Simulation summary

Formula, Space group, Case, Theory, Remark, Result, measured
SnIn₂SrO₆, "R3, no. 146", on the lattice of CaIn2SnO6, r2SCAN+D3(BJ), -, average high-frequency dielectric constant 4.007; n_∞ (orientational average) 2.002; refractive index difference n_e − n_o -0.044, -
InAgSTe, "I2₁2₁2₁, no. 24", -, AM05, -, computed band gap 0.27 eV, -
SnAg₇, "Fm-3m, no. 225", -, r2SCAN meta-GGA, -, ΔH_f 0.01 eV per atom, -
TiO2, Pna21, -, DFT (PBEsol), -, "computed direct gap E_g,dir 3.331 eV", "TiO2 (anatase, I41/amd): smallest direct gap = 3.98 eV (experiment quoted from earlier work)"
GaTe, "Cm, no. 8", -, optB88-vdW, -, average volume per atom 31.3 Å³/atom, GaTe (C2/m): volume = 29.94 Å³/atom (diffraction)
moganite (SiO₂), "C2/c, no. 15", "+1.5% biaxial strain in the (010) plane, other dimensions held", r2SCAN+D3(BJ)-ATM, -, min. optical phonon freq. at Γ (imag. as negative) 62.62 cm-1; average high-frequency dielectric constant 2.374; n_∞ (orientational average) 1.541, unstrained SiO2 (phase not stated): electronic permittivity = 2.3 (square of refractive index); unstrained SiO2 (α-cristobalite): refractive index = 1.484 (single value)
ordered In₀.₂₅Al₀.₇₅P₀.₇₅As₀.₂₅, "Pmm2, no. 25", on the lattice of GaAl3P3As, BEEF-vdW, -, "computed direct gap E_g,dir 1.683 eV", -
Ga₂MgSiN₄, "Pmm2, no. 25", -, r2SCAN+D3(BJ), -, "computed direct gap E_g,dir 2.081 eV", -
SnTiSe₂Te₂, "C2/m, no. 12", -, optB88-vdW, without LO-TO splitting, maximum zone-center phonon frequency (no LO-TO splitting) 238 cm-1, -
Ca₂SrS₃, "P-3m1, no. 164", -, DFT-LDA, -, m_h* (harmonic average over directions) 0.466 m0, -
AcNaTe₂, "P6₃/mmc, no. 194", -, DFT (PBEsol), -, average electron effective mass 0.45 m0, -
MoTiCN, "P4mm, no. 99", -, MACE-MPA-0 (machine-learned potential), -, elastic constant C44 99.78 GPa; ν (Hill average) 0.297; isotropic aggregate V_P 8.293 km/s; S-wave velocity of the polycrystalline material 4.458 km/s; elastic-constant Debye temperature T_D 684.2 K, -
Li₂NaSe₉, "Imm2, no. 44", -, r2SCAN meta-GGA, -, min. optical phonon freq. at Γ (imag. as negative) 20.66 cm-1, -
VSe2, R3m, at 4 GPa, PBEsol+SOC, -, computed band gap 0.00 eV, -
ZrTi₄HfN₆, "P4/mmm, no. 123", -, PET-OMAD-S (machine-learned potential), without LO-TO splitting, maximum zone-center phonon frequency (no LO-TO splitting) 614 cm-1, -
Sc2InGaO6, P-3m1, "-3% uniaxial strain along [0001], other dimensions held", HSE06 hybrid DFT, -, computed band gap 3.86 eV, -